Computed values

GGA-PBEsol predicts that GeSi2 (Imm2) (+0.8% biaxial strain in the (001) plane) has a minimum optical phonon frequency ω_min at the Γ point (imaginary modes negative) of 98.17 cm^-1.

CHGNet 0.3.0 (machine-learned potential) gives MnZn (Pm-3m) (remark: not the ground state) a mean atomic volume of 14.0 Å^3/atom. Measurements on it find a volume of 14.47 Å³/atom (diffraction).

Tersoff (force field) predicts that 4H-germanium (+3% (10-10) biaxial strain, out-of-plane dimension fixed) has a minimum optical phonon frequency ω_min at the Γ point (imaginary modes negative) of 73.88 cm^-1.

rev-vdW-DF2 gives beta-platinum(II) iodide (strained +3% in shear between [100] and [010]) a total energy per atom referenced to zero strain of 1.654 meV per atom and a shear stress σ_s of 0.553 GPa.

DFT-LDA predicts that MoCu5 (Cm) has a calculated E_g of 0.00 eV.

DFT-LDA predicts that PtSi (F-43m) has a calculated E_g of 0.00 eV. When PtSi (B31, Pnma) is measured, the band gap is 0 eV (a metal, no gap).

GGA-PBE predicts that GeSiO4 (Cmmm) (in the unit cell of HfSiO4) (remark: doubtful) has a relative permittivity ε_r (electronic contribution, averaged over directions) of 4.991.

GGA-PBE gives RhCo (P4/mmm) a net magnetic moment μ of 0.82 Bohr magnetons per atom.

DFT-LDA predicts that NiFe (C2/m) has a net magnetic moment μ of 1.56 Bohr magnetons per atom. Experiment gives NiFe (alloy, Fm-3m) a saturation moment per atom of 1.64 μB (magnetic induction).

rev-vdW-DF2 predicts that Co2Ni2BiAs3 (Pmm2) (under 20 GPa) has a DOS within ~0.2 eV of E_F of 0.562 states/eV per atom.

PET-OMat-S (machine-learned potential) gives Ta3GeSi5 (Cm) a heat of formation of -0.35 eV atom⁻¹.

BLYP predicts that In2O3 (Pbcn) (+6.75% shear strain between [010] and [100]) (remark: doubtful) has a reciprocal of the direction-averaged inverse hole effective mass of 2.833 m₀.

GGA-PBE predicts that ScCr4P2 (P4_2/mnm) has a heat of formation of -0.58 eV atom⁻¹.

RPBE predicts that hexagonal close-packed zinc has an isotropically averaged Drude plasma energy of 9.027 eV, a ħω_p,ab of 8.663 eV, a Drude plasma frequency for light polarized along c of 9.715 eV, a direction-averaged ρλ of 9.337 10⁻¹⁶ Ω m², a ρ_0λ within the basal plane of 9.688 10⁻¹⁶ Ω m² and a bulk resistivity × MFP, c direction of 8.705 10⁻¹⁶ Ω m². When it is measured, the plasma energy is 10 eV and the plasma energy is 10.01 eV.

PBE+D3(BJ) gives AgGaSeTe (P-6m2) (remark: without LO-TO splitting) a highest-frequency Γ mode without LO–TO splitting of 266 cm^-1.

PET-OMAD-S (machine-learned potential) predicts that VW4Si10 (I4/mmm) has an elastic stiffness constant C44 of 169.6 GPa, a Poisson's ratio ν_H in the Hill approximation of 0.186, a polycrystalline P-wave velocity of 6.891 km s⁻¹, an aggregate shear-wave velocity V_S of 4.279 km s⁻¹ and an elastic Debye temperature θ_D of 594.0 K.

GGA-PBEsol gives Ca6CoPdTi2O12 (R32) (remark: doubtful: a missing or small moment may come from starting with too little spin, or none) a net magnetic moment μ of 0.16 Bohr magnetons per atom.

PBE0@PBE gives SnGeSiN4 (Pm) a calculated E_g of 3.61 eV.

PET-OMat-S (machine-learned potential) predicts that B2 CoFe (remark: without LO-TO splitting) has a highest-frequency Γ mode without LO–TO splitting of 240 cm^-1.

GGA-PBEsol predicts that HfTiNbVN4 (P2/m) has a density of 8.826 g cm⁻³, a mean NN distance of 2.150 Å, a lattice parameter a of 5.268 Å, a b-axis length of 3.053 Å, a unit-cell parameter c of 5.285 Å and a cell angle beta (conventional cell) of 109.3 degrees.

r²SCAN gives Pt5Se4 (P21/c) (-3% biaxial strain in the (001) plane) a lattice parameter a of 6.416 Å, a b-axis length of 4.518 Å, a unit-cell parameter c of 11.52 Å, a density of 13.07 g cm⁻³, a mean NN distance of 2.417 Å and a minimum first-shell coordination distance d_min of Pt of 2.406 Å. In experiments on Pt5Se4 (P21/c), a = 6.584, b = 4.602, c = 11.1 Å (single crystal, X-ray diffraction, on the paper's own axes). In experiments on unstrained Pt5Se4 (P21/c), the density is 12.98 g/cm³ (X-ray density, X-ray diffraction).

GGA-PBE predicts that AgSb2Au (Cmmm) has a DOS within ~0.2 eV of E_F of 0.399 states/eV per atom and a Fermi-surface average of v_F of 11.71 10⁵ m/s.

GGA-PBEsol gives Pb3HfTi2O9 (Cmmm) a heat of formation of -2.40 eV atom⁻¹.

r²SCAN predicts that LuNi2 Laves phase (uniaxially strained by -0.8% along [001]) has a DOS within ~0.2 eV of E_F of 0.613 states/eV per atom.

GGA-PBE gives LiInO2 (lithium indium oxide) (P4/mmm) (remark: doubtful) a DOS within ~0.2 eV of E_F of 0.066 states/eV per atom.

HSE06@PBE gives YAl3O6 (R3) a calculated E_g of 6.94 eV.

GGA-PBEsol gives LaPt2Zn (P63/mmc) a heat of formation of -0.91 eV atom⁻¹.

PBE+D3(BJ) gives VHfTaSe6 (P3m1) (+1.5% (0001) biaxial strain) a mean atomic volume of 21.8 Å^3/atom.

GGA-PBEsol predicts that La2RuAlO6 (P4/mmm) (at 9 GPa) has a mean atomic volume of 11.0 Å^3/atom.

PBE+D3 predicts that LiCH3S3 (Pna2_1) (remark: doubtful: it includes the strain energy of another functional's geometry) has a heat of formation of -0.28 eV atom⁻¹.

PET-MAD-S 1.6 (machine-learned potential) gives K2WAgBr6 (Fm-3m) a heat of formation of -0.98 eV atom⁻¹.

GGA-PBE predicts that YF3 (yttrium fluoride) (Pnma) (+1.5% (001) biaxial strain) has a total energy per atom referenced to zero strain of 2.532 meV per atom and an average of the two in-plane principal stresses (tension taken as positive) of 2.043 GPa.